Calculated properties

| compound | symmetry | case | experiment | method | remark | result |
|---|---|---|---|---|---|---|
| CaAl2Si2-type BaMg<sub>2</sub>As<sub>2</sub> | - | - | - | r2SCAN+D4 | - | cell volume per atom 26.7 Å^3/atom |
| lithium oxide | Fm-3m | -2% (001) biaxial strain | - | rigid-ion Morse (force field) | - | strain energy per atom 3.592 meV/atom; mean biaxial stress (tension positive) -3.536 GPa |
| Al<sub>3</sub>PSb<sub>2</sub> | I-4m2 | - | - | PBE0@PBE | - | theoretical min. direct gap 2.082 eV |
| V<sub>3</sub>CdN | Pm-3m | - | - | GGA-PBEsol | without LO-TO splitting | highest optical phonon frequency at Γ 668 cm-1 |
| KO<sub>3</sub>Br | R3m | +1.2% (0001) biaxial strain | - | r²SCAN | - | strain energy per atom 0.627 meV/atom; mean biaxial stress (tension positive) 0.559 GPa |
| vacancy-ordered double perovskite cesium hexachlorostannate | - | at 3 GPa | - | GLLB-SC | doubtful | hole effective mass m<sub>h</sub>* harmonically averaged over directions 1.397 mₑ |
| BeZnS<sub>2</sub> | P-4m2 | - | - | GGA-PBE | - | cell volume per atom 17.2 Å^3/atom |
| fcc Ir | Fm-3m | +1.5% biaxial strain in the (001) plane | Ir (Fm-3m): product of resistivity and mean free path 3.8 10⁻¹⁶ Ω m² (film, 295 K, by Fuchs' model, Fuchs-Sondheimer fit of resistivity against thickness) | r²SCAN | - | average DOS within approximately ±0.2 eV of the Fermi level 0.898 states/eV per atom; average band velocity magnitude at E<sub>F</sub> 8.051 10⁵ m/s; direction-averaged Drude plasma frequency 10.58 eV; Drude plasma frequency for light polarized in the basal plane 10.64 eV; Drude ħω_p (c-axis component) 10.45 eV; orientationally averaged ρλ figure of merit 3.789 10⁻¹⁶ Ω m² |
| CaZn<sub>2</sub>P<sub>2</sub> | P-3m1 | under uniaxial strain of -3% in the [0001] direction, other dimensions fixed | - | RPBE+D3 | - | hole effective mass m<sub>h</sub>* harmonically averaged over directions 0.261 mₑ; strain energy per atom 6.439 meV/atom; uniaxial stress (tension positive) -3.517 GPa |
| yttrium phosphide | Fm-3m | - | - | BLYP | without LO-TO splitting | highest optical phonon frequency at Γ 210 cm-1 |
| fluorite-type PtGa2 | Fm-3m | +2% biaxial strain in the (110) plane, other dimensions held | - | GGA-PBE | - | average DOS within approximately ±0.2 eV of the Fermi level 0.462 states/eV per atom; average band velocity magnitude at E<sub>F</sub> 8.898 10⁵ m/s; mean biaxial stress (tension positive) 4.187 GPa |
| layered α-lithium aluminate | - | - | LiAlO2 (P41212): volume 10.52 Å³/atom (diffraction) | rigid-ion Morse (force field) | - | cell volume per atom 7.9 Å^3/atom |